Task: estimate the SCAN result for LiFe2ZnAs2 in No. 99 (+1% uniaxial strain parallel to [001]).
Answer: density of states within about 0.2 eV of the Fermi level 0.490 states/eV per atom

Q: What does GW (G0W0 from PBE) give for NaO in No. 71 (under biaxial strain of -3.6% in the (010) plane)?
A: The calculated smallest direct gap is 5.261 eV.

Measurements on LiAu3 (Pm-3m) find a volume of 15.68 Å³/atom (diffraction).
Task: estimate the RPBE result for LiAu3 in Pm-3m.
Answer: volume 17.5 Å³/atom

Measurements on Si3N4 (amorphous) find a band gap of 5.0 eV (approximate value).
Task: estimate the HSE06@PBE result for willemite-II Si3N4.
Answer: calculated band gap 5.50 eV